Calculated properties

cubic La$_4$ZnAs$_4$O [P-43m, cubic], ε$_{biax}$ = -1.5% in the (001) plane / r²SCAN+rVV10 / calculated minimum vertical band gap: 0.150 eV
wolframite-type NiWO$_4$, uniaxial strain ε = +1% along [100] / LDA+U (remark: not the ground state) / max. atomic spin moment m$_s$: 1.777 Bohr magnetons [measured: unstrained NiWO4 (P2/c): ordered moment 2.25 μB (single crystal, for Ni, single-crystal neutron diffraction)]
TiTaRuNi [F-43m], at 2 GPa / optB86b-vdW / cell volume per atom: 14.4 Å³/atom
monoclinic CSi$_3$O$_8$ [C2, monoclinic] / LDA+U / harmonic average of the effective mass of holes over crystal directions: 1.843 m_0
cubic Fe$_3$Ag intermetallic [Pm-3m, cubic] / DFT-LDA / cell volume per atom: 12.0 Å³/atom
tetragonal nickel lead antimonide Ni$_8$Pb$_2$Sb [P4/mmm, tetragonal] / GGA-PBE / cell length a: 3.815 Å / c: 10.84 Å
cubic cobalt nickel silicide CoNi$_3$Si$_8$ [Pm-3m, cubic], +4.5% shear deformation between [001] and [110] / GGA-PBE / strain energy: 8.199 meV atom⁻¹ / tangential stress: 4.389 GPa
tetragonal strontium tin titanium oxide SrSnTi$_2$O$_6$ [P4mm, tetragonal] / PBE+U / cell volume per atom: 12.6 Å³/atom
WMoAl10 [P312], +1.12% shear strain between [11-20] and [1-100] / GGA-PBEsol / density of states within about 0.4 eV of the Fermi energy: 0.183 states/eV per atom / strain energy: 0.589 meV atom⁻¹ / tangential stress: 1.101 GPa
double perovskite Cs$_2$AgInBr$_6$ / GGA-PBEsol / cell length a: 10.92 Å / ρ: 4.943 g/cm^3 / mean nearest-neighbour (NN) spacing: 2.934 Å [measured: a = 11 Å (cubic double perovskite, powder, XRD)]
omega-phase Ti / EAM (force field) / bulk modulus B: 107 GPa [measured: bulk modulus 111 GPa (polycrystal, resonant ultrasound)]
tetragonal niobium phosphide NbP [I4$_1$md, tetragonal], ε$_{biax}$ = -2% in the (001) plane / revPBE / calculated energy band gap: 0.00 eV [measured: unstrained NbP (I41md): band gap 0 eV (a metal, no gap)]